[r²SCAN] CoCrCu2O4 (C2/m, no. 12), under biaxial strain of -1.2% in the (001) plane: volume = 10.1 Å³/atom
[LDA] ZrTiGe (P4/nmm): volume = 17.1 Å³/atom
[r2SCAN+D3(BJ)-ATM] At2CsFr (P4/mmm, no. 123): volume = 52.5 Å³/atom
[HSE] ordered PbS0.6Se0.4 (R-3m, no. 166): volume = 27.7 Å³/atom
[GGA-PBEsol] C3Ti2V (P4/mmm, no. 123): volume = 9.5 Å³/atom
[r²SCAN] wurtzite BP (P63mc), -2.4% uniaxial strain along [0001]: volume = 11.4 Å³/atom; vs expt.: unstrained BP (F-43m): volume 11.77 Å³/atom (diffraction)
[r²SCAN] In2SSnTe2 (P3m1, no. 156): volume = 28.7 Å³/atom
[GGA-PBEsol] Al4GaInP2Sb4 (Cm, no. 8): volume = 26.7 Å³/atom